Computed values

BEEF-vdW gives a neutral vacant palladium site (Va$_\text{Pd}$) in Fe1 Pd1 Pt6 [P4/mmm, #123] (supercell size: 32 atoms, reference: pure elements) (remark: doubtful: it includes the strain energy of another functional's geometry) a defect formation energy of 0.77 eV.
MS-PBEl gives BaCe2ZnS5 [I4/mcm] a maximum atom-resolved spin moment of 0.917 μB.
DFT (PBEsol) predicts that the (110) facet of Al4 Pd1 Y5 [P4/mmm, #123] (10.0 Å thin film) has a DOS within ~0.2 eV of E$_{F}$ of 0.671 states/eV per atom.
When F6 Li1 Os1 (R-3) is measured, a = 5.106, c = 13.611 Å (299 K, synchrotron powder XRD). hybrid DFT (HSE06) predicts that F6 Li1 Os1 [R$\bar{3}$, #148] has an a-axis length of 5.352 Å, a c-axis length of 13.58 Å, a density of 4.602 g/cc, an average nearest-neighbor distance of 1.898 Å and a minimum atomic pair distance r$_{min}$ of 1.877 Å.
vdW-DF2 predicts that Na substituting for Hf in HfNi2Si2 [I4/mmm] (1 in 5) has a DOS within ~0.4 eV of E$_{F}$ of 0.595 states/eV per atom.
HSE06+D3 gives Al2 Ga1 In1 S4 Se2 [Cm, #8] a calculated E$_{g}$ of 2.42 eV.
hybrid DFT (HSE06) predicts that a neutral vacant nitrogen site (Va$_\text{N}$) (next to 3 Hf and 3 Zr) in C3 Hf6 N4 Zr1 [C2/m, #12] (supercell size: 42 atoms, reference: pure elements) (remark: doubtful: it includes the strain energy of another functional's geometry) has a defect formation energy of 3.29 eV.
r²SCAN+rVV10 predicts that an ultrathin sheet of Mo1 Se4 Ti1 [C2/m, #12] (1L) has an enthalpy of formation of -0.81 eV atom⁻¹.
hybrid DFT (HSE06) gives Zr2TiVC4 [R3m] (remark: doubtful: it includes the strain energy of another functional's geometry) an enthalpy of formation of -0.81 eV atom⁻¹.
r²SCAN+D3(BJ) predicts that C1 Hf2 N5 Zr4 [Pmmm, #47] has a DOS within ~0.4 eV of E$_{F}$ of 0.298 states/eV per atom.
DFT (r2SCAN) gives a thin film exposing the (001) face of Pd4 Pt1 Rh1 (slab thickness of about 13 Å, indexed in the ordered cell, Pd atoms nearest the surface replaced with Cu) a magnetic moment per atom of 0.55 μB/atom.
DFT (PBEsol) gives the (110) facet of Al1 Ta1 Ti1 W1 [F$\bar{4}$3m, #216] (4.5 Å thin film) a vacuum work function of 4.37 eV.